First-principles data

When GaClF2 (#12) is calculated with HSE06+D3, the calculated lowest direct bandgap is 5.55 eV, the calculated band gap including spin-orbit coupling is 5.55 eV, the density is 3.67 g/cm³ and the energy relative to the most stable decomposition products is 49 meV/atom.

We ran hybrid DFT (HSE06) on K2SeO3 (#164) and found that its calculated lowest direct bandgap is 5.95 eV.

We ran HSEsol on RhSnCl5 (P21/c) and found that its calculated lowest direct bandgap is 3.33 eV, its density is 2.99 g/cm³ and its energy relative to the most stable decomposition products is -8 meV/atom.

When defect chalcopyrite cadmium aluminum selenide is calculated with r²SCAN+rVV10, the calculated lowest direct bandgap is 2.68 eV. Experiment gives it a band gap of 3.08 eV (13 K, optical energy gap).

When Mg2Ga3S6 (P1) is calculated with hybrid DFT (HSE06), the calculated lowest direct bandgap is 3.80 eV, the calculated band gap including spin-orbit coupling is 3.72 eV, the density is 2.89 g/cm³ and the energy relative to the most stable decomposition products is 59 meV/atom.

We ran hybrid DFT (HSE06) on Sb2TeSe2 (#166) and found that its calculated lowest direct bandgap is 0.76 eV.

We ran hybrid DFT (HSE06) on Mg2PdO4 (#91) and found that its calculated lowest direct bandgap is 3.38 eV and its calculated band gap including spin-orbit coupling is 3.35 eV.

When Ca2NH (Pnma) is calculated with revTPSS, the calculated lowest direct bandgap is 2.26 eV.